YInGaN3 [Imm2, no. 44] by HSE06 hybrid DFT → calculated bandgap 1.65 eV
Ag4In3 [I4/mmm, no. 139], P = 10 GPa by GGA-PBEsol (remark: doubtful) → DOS within ~0.2 eV of E_F 0.260 states/eV per atom
Xe [Fm-3m, no. 225] by r2SCAN+D3(BJ) → onset of the high-absorption region (α ≥ 10/μm) 7.685 eV, spectral reflectance at 589 nm 4.691 %, index of refraction at 589 nm 1.553, k (589 nm) 0.000, index of refraction at 193 nm 1.803, k (193 nm) 0.000; vs lab value: Xe (solid, Fm-3m): refractive index = 1.49 (at 488 nm, 60 K)
Sr2Zr2N5 [P4/mmm] by r2SCAN+rVV10 → atomic volume 16.3 Å3/atom
NbAs [I41md], -2.25% uniaxial strain along [110], other dimensions held by r2SCAN meta-GGA → mean nearest-neighbour distance 2.581 angstrom, minimum first-shell distance around As 2.581 angstrom, longest As bond length in the first coordination shell 2.632 angstrom
Na2SeS [P6_3mc, no. 186], biaxially strained by +0.8% in the (10-10) plane by LMBJ → calculated minimum direct band gap 2.193 eV
MoBr4 [C2/m, no. 12] by r2SCAN meta-GGA → largest on-site spin moment 0.827 μ_B
MnRh5Cu2 [I4/mmm, no. 139] by GGA-PBEsol → minimum optical phonon frequency ω_min at the Γ point (imaginary modes negative) 129.6 cm⁻¹
Sb7GaP2As6 [Pmm2, no. 25] by GGA-PBEsol → atomic volume 27.4 Å3/atom
Ca2Hg3Cu2 [C2/m, no. 12] by PET-OMat-S (machine-learned potential) → B_0 49 GPa
Ti [Pm-3n] by r2SCAN meta-GGA (remark: doubtful) → atomic volume 17.8 Å3/atom; vs lab value: Ti (P63/mmc): volume = 17.66 Å³/atom (diffraction)
FeNi6Sb [P4/mmm, no. 123] by LDA (VWN) → DOS within ~0.2 eV of E_F 0.752 states/eV per atom, spin polarization near the Fermi level -45.61 %, largest on-site spin moment 2.858 μ_B
MoNiB2 [Pnma, no. 62] by r2SCAN meta-GGA → formation energy from the elements -0.39 eV/atom
MgCdTe2 [P4/mmm] by r2SCAN meta-GGA → atomic volume 27.4 Å3/atom
In2TaNbO8 [P2, no. 3], biaxially strained by +1.2% in the (010) plane by GGA-PBEsol → calculated minimum direct band gap 3.440 eV
Hf4ZrRh [P4/mmm], +1% uniaxial strain along [001], other dimensions held by MS2 → DOS within ~0.2 eV of E_F 1.009 states/eV per atom
VCu [P4/mmm, no. 123] by GGA-PBEsol → DOS within ~0.2 eV of E_F 1.178 states/eV per atom, ⟨v_F⟩ 3.839 10⁵ m/s
C9H10As2 [P2_1, no. 4] by DFT-LDA (remark: doubtful) → electron effective mass m* 4.90 m_0
Ta3WSe8 [R-3m, no. 166] by rMS-RPBEl → DOS within ~0.4 eV of E_F 0.491 states/eV per atom
C2H6Mg [P2_1/c, no. 14] by DFT-LDA (remark: doubtful: it includes the strain energy of another functional's geometry) → formation energy from the elements -0.16 eV/atom
WC-type NbN, +2.25% shear, axes [1-100] and [0001] by MS2 → DOS within ~0.2 eV of E_F 0.093 states/eV per atom
CH6BF4N3 [R3m, no. 160] by GLLB-SC → electron effective mass m* 2.89 m_0
C5H12Se4 [I-4, no. 82] by DD-RSH-CAM → calculated minimum direct band gap 6.212 eV
scheelite-type SrZnF4, +1.5% biaxial strain in (100), no Poisson relaxation by r2SCAN meta-GGA → onset of the high-absorption region (α ≥ 10/μm) 7.002 eV, spectral reflectance at 589 nm 3.659 %, index of refraction at 589 nm 1.473, k (589 nm) 0.000, index of refraction at 193 nm 1.652, k (193 nm) 0.096; vs lab value: unstrained SrZnF4 (I41/a): refractive index = 1.455 (at 589 nm)
Al5CuSe6S2 [R3m] by PET-MAD-S 1.6 (machine-learned potential) → elastic stiffness c44 36.20 GPa, Poisson's ratio (Voigt–Reuss–Hill average) 0.293, isotropic aggregate V_P 5.536 km/s, polycrystalline transverse sound velocity 2.996 km/s, θ_D from the mean sound velocity 366.2 K
Au2Mo2O7 [P-1, no. 2] by GGA-PBEsol → hole effective mass (harmonic mean over directions) 2.091 m_0, Voigt–Reuss–Hill shear modulus 12.21 GPa, aggregate Young's modulus Y (VRH) 32.52 GPa, Poisson's ratio (Voigt–Reuss–Hill average) 0.332, isotropic aggregate V_P 2.640 km/s
In5AlP5As [P3m1, no. 156], in the Ga5AlP5As lattice by r2SCAN meta-GGA → hole effective mass (harmonic mean over directions) 0.301 m_0
Sr2NaO2I [R-3m] by MGGAC → electron effective mass m* 0.68 m_0
Ga3AlAs3Sb [R3m], -2.4% biaxial strain in the (0001) plane by GFN1-xTB (tight binding) → atomic volume 23.8 Å3/atom
In5Ga3Te4Se4 [P3m1, no. 156], P = 4 GPa by B1WC → calculated minimum direct band gap 0.711 eV
C6H6N2O2 [Pna2_1, no. 33] by rVV10 → atomic volume 9.1 Å3/atom; vs lab value: volume = 9.22 Å³/atom (100 K, diffraction)
Ga5NAs3Sb [R3m, no. 160] by r2SCAN meta-GGA → DOS within ~0.2 eV of E_F 0.073 states/eV per atom